DFT results

When Pb₂H₃Br (space group P3̄m1, trigonal) is calculated with r²SCAN, the E_onset (α = 10 μm⁻¹) is 2.132 eV, the reflectance at 589 nm is 38.68 %, the n at 589 nm is 4.260, the k (589 nm) is 0.346, the n at 193 nm is 1.131 and the k (193 nm) is 2.051.
We ran MS2 on HfO₂ (space group Pa3̄, cubic) and found that its E_onset (α = 10 μm⁻¹) is 5.038 eV, its reflectance at 589 nm is 15.77 %, its n at 589 nm is 2.317, its k (589 nm) is 0.000, its n at 193 nm is 2.139 and its k (193 nm) is 1.767. Experimentally, HfO2 (phase not stated) has a refractive index of 2.08 (at 600 nm, 298 K).
When AlCuS₂ (space group P6₃/mmc, hexagonal) is calculated with HSE06, the E_onset (α = 10 μm⁻¹) is 3.860 eV, the reflectance at 589 nm is 18.04 %, the n at 589 nm is 2.477, the k (589 nm) is 0.000, the n at 193 nm is 2.836 and the k (193 nm) is 1.044. Experimentally, AlCuS2 (chalcopyrite, I-42d) has a refractive index of 2.4.
We ran r²SCAN on MoMgN₂ (space group P6₃/mmc, hexagonal) (sheared by +4.5% between the [112̄0] and [0001] axes) and found that its E_onset (α = 10 μm⁻¹) is 2.228 eV, its reflectance at 589 nm is 37.53 %, its n at 589 nm is 4.144, its k (589 nm) is 0.274, its n at 193 nm is 2.425 and its k (193 nm) is 2.068.
When CdHgMg₂Te₄ (space group P3m1, trigonal) is calculated with r²SCAN, the E_onset (α = 10 μm⁻¹) is 2.538 eV, the reflectance at 589 nm is 23.75 %, the n at 589 nm is 2.879, the k (589 nm) is 0.237, the n at 193 nm is 1.620 and the k (193 nm) is 2.192.
When double perovskite TaAlSr₂O₆ (space group Fm3̄m, cubic) (under uniaxial strain of -1% in the [110] direction) is calculated with PBEsol, the E_onset (α = 10 μm⁻¹) is 4.427 eV, the reflectance at 589 nm is 13.78 %, the n at 589 nm is 2.181, the k (589 nm) is 0.000, the n at 193 nm is 1.994 and the k (193 nm) is 0.561.
When BaPb2O3 (space group C2/c) (at 2 GPa) is calculated with PBEsol, the E_onset (α = 10 μm⁻¹) is 2.425 eV, the reflectance at 589 nm is 25.72 %, the n at 589 nm is 3.035, the k (589 nm) is 0.249, the n at 193 nm is 1.533 and the k (193 nm) is 1.343.
When Cu₂InYTe₄ (space group P2/m, monoclinic) is calculated with HSE06, the E_onset (α = 10 μm⁻¹) is 1.748 eV, the reflectance at 589 nm is 36.65 %, the n at 589 nm is 3.897, the k (589 nm) is 0.790, the n at 193 nm is 1.668 and the k (193 nm) is 2.207.
We ran LAK on chalcopyrite MgGeAs₂ and found that its E_onset (α = 10 μm⁻¹) is 2.087 eV, its reflectance at 589 nm is 37.92 %, its n at 589 nm is 4.136, its k (589 nm) is 0.519, its n at 193 nm is 1.561 and its k (193 nm) is 2.241.
When pyrite-type GeN2 (space group Pa-3) (-3% uniaxial strain along [111], other dimensions held) is calculated with PBEsol, the E_onset (α = 10 μm⁻¹) is 3.773 eV, the reflectance at 589 nm is 22.25 %, the n at 589 nm is 2.785, the k (589 nm) is 0.000, the n at 193 nm is 3.030 and the k (193 nm) is 1.888.
We ran PBEsol+D3(BJ) on Al₄Ga₄P₅As₃ (space group Pmm2, orthorhombic) (under 2 GPa pressure) and found that its E_onset (α = 10 μm⁻¹) is 2.688 eV, its reflectance at 589 nm is 33.00 %, its n at 589 nm is 3.698, its k (589 nm) is 0.078, its n at 193 nm is 1.286 and its k (193 nm) is 2.843.
When 6H-SiC (space group P63mc) (+2.25% shear strain between [1-100] and [11-20]) is calculated with r²SCAN, the E_onset (α = 10 μm⁻¹) is 5.037 eV, the reflectance at 589 nm is 20.45 %, the n at 589 nm is 2.651, the k (589 nm) is 0.000, the n at 193 nm is 3.972 and the k (193 nm) is 1.252. In experiments on unstrained SiC (6H, P63mc), the refractive index is 2.7.
We ran GW (G₀W₀@PBEsol) on MoTe₂ (space group P6̄m2, hexagonal) (under 2 GPa pressure) and found that its E_onset (α = 10 μm⁻¹) is 1.593 eV, its reflectance at 589 nm is 46.66 %, its k (589 nm) is 1.780, its n at 193 nm is 1.255 and its k (193 nm) is 1.891. Measurements on MoTe2 (2H, P63/mmc) at ambient pressure find a refractive index of 4.84 (at 1550 nm, in the basal plane, spectroscopic ellipsometry).
When HgGeS (space group P3m1, trigonal) is calculated with rev-vdW-DF2, the E_onset (α = 10 μm⁻¹) is 1.568 eV, the reflectance at 589 nm is 40.91 %, the n at 589 nm is 3.685, the k (589 nm) is 1.731, the n at 193 nm is 1.244 and the k (193 nm) is 2.114.
When LiCa2AgCl6 (space group R3) (at 1 GPa) is calculated with r²SCAN, the E_onset (α = 10 μm⁻¹) is 5.662 eV, the reflectance at 589 nm is 8.315 %, the n at 589 nm is 1.810, the k (589 nm) is 0.000, the n at 193 nm is 2.191 and the k (193 nm) is 0.255.
We ran HSE06 on Zn₅MgS₄Te₂ (space group R3, rhombohedral) and found that its E_onset (α = 10 μm⁻¹) is 4.092 eV, its reflectance at 589 nm is 17.68 %, its n at 589 nm is 2.451, its k (589 nm) is 0.000, its n at 193 nm is 2.774 and its k (193 nm) is 1.778.